Computed values

Q: What does r2SCAN give for B2 ruthenium aluminide in Pm$\bar{3}$m?
A: The C44 is 136.7 GPa, the Voigt-Reuss-Hill Poisson ratio ν$_{VRH}$ is 0.274, the speed of sound (longitudinal, polycrystalline) is 6.880 km s⁻¹, the speed of sound (shear waves, polycrystal) is 3.838 km s⁻¹ and the θ$_D$ from elastic constants is 537.6 K.
Experiment gives it a Poisson's ratio of 0.28 (polycrystal, experimental column of Table 8).

Task: estimate the PET-MAD-S 1.6 (machine-learned potential) result for anti-NiAs-type niobium mononitride (optimized from the NiAs prototype).
Answer: C44 286.4 GPa, energy relative to the P63/mmc phase 184.2 meV atom⁻¹, Voigt-Reuss-Hill Poisson ratio ν$_{VRH}$ 0.189, speed of sound (longitudinal, polycrystalline) 8.324 km s⁻¹, speed of sound (shear waves, polycrystal) 5.157 km s⁻¹ and θ$_D$ from elastic constants 764.2 K
In experiments on NbN (hexagonal epsilon-NbN, P63/mmc), the Poisson's ratio is 0.272 (ceramic, 300 K, ultrasonic interferometry), the longitudinal speed of sound is 8.77 km/s (ceramic, 300 K, ultrasonic interferometry) and the transverse speed of sound is 4.91 km/s (ceramic, 300 K, ultrasonic interferometry). In experiments on NbN (phase not stated), the Debye temperature is 309 K.

Task: estimate the PET-OMat-S (machine-learned potential) result for IrNiCu in P3m1.
Answer: C44 76.65 GPa, Voigt-Reuss-Hill Poisson ratio ν$_{VRH}$ 0.303, speed of sound (longitudinal, polycrystalline) 4.979 km s⁻¹, speed of sound (shear waves, polycrystal) 2.644 km s⁻¹ and θ$_D$ from elastic constants 377.1 K

Task: estimate the MACE-MPA-0 (machine-learned potential) result for Li$_5$TiNAs$_2$ in P4/mmm.
Answer: C44 47.19 GPa

Q: What does PET-MAD-S 1.6+D3(BJ) (machine-learned potential) give for GaIn2NAs2 in I-4m2?
A: The C44 is 47.50 GPa, the Voigt-Reuss-Hill Poisson ratio ν$_{VRH}$ is 0.298, the Vickers hardness (empirical model) is 5.636 GPa, the speed of sound (longitudinal, polycrystalline) is 4.663 km s⁻¹, the speed of sound (shear waves, polycrystal) is 2.501 km s⁻¹ and the θ$_D$ from elastic constants is 299.1 K.

Q: What does PET-MAD-S 1.6 (machine-learned potential) give for Zr$_4$HgGeC$_2$ in P$\bar{6}$m2?
A: The C44 is 53.24 GPa.

Task: estimate the PBE result for CuAu-ordered GaAs$_{0.5}$Sb$_{0.5}$ in P$\bar{4}$m2 (remark: doubtful).
Answer: C44 38.25 GPa, Voigt-Reuss-Hill Poisson ratio ν$_{VRH}$ 0.268, Vickers hardness (empirical model) 4.369 GPa, speed of sound (longitudinal, polycrystalline) 4.200 km s⁻¹, speed of sound (shear waves, polycrystal) 2.363 km s⁻¹ and θ$_D$ from elastic constants 261.1 K

Task: estimate the SevenNet-l3i5 (machine-learned potential) result for Sr$_2$AlBiO$_6$ in P4/mmm.
Answer: C44 76.46 GPa, Voigt-Reuss-Hill Poisson ratio ν$_{VRH}$ 0.224, speed of sound (longitudinal, polycrystalline) 6.157 km s⁻¹, speed of sound (shear waves, polycrystal) 3.670 km s⁻¹ and θ$_D$ from elastic constants 508.4 K